DFT results

Q: What does r²SCAN give for a (1 0 0)-oriented surface of Zn₂La₂SbAsO₂ (P4mm, No. 99) (LaZnSbO-terminated, with LaZnAsO beneath, from the bulk band edges)?
A: The ionization energy is 3.71 eV.

Q: What does r2SCAN+U give for the (001) surface of BaFe2(PO4)2 (P1) (ending in half a plane of Ba over O, P and 3 O, from the bulk band edges)?
A: The ionization energy is 3.62 eV.

Q: What does r2SCAN+rVV10 give for the (100) surface of Na(CH4ON2)Cl·H2O (C2) (ending in H over H and N, from the bulk band edges)?
A: The ionization energy is 5.65 eV.

Q: What does r2SCAN+rVV10 give for a (0 0 1)-oriented surface of orthorhombic PbCsBr₃ (terminated by 2 Br, with Br beneath, from the bulk band edges)?
A: The ionization energy is 5.63 eV.
In the lab, PbCsBr3 (orthorhombic perovskite, Pnma) shows an ionisation energy of 6.53 eV (film, UPS with fitted band onset).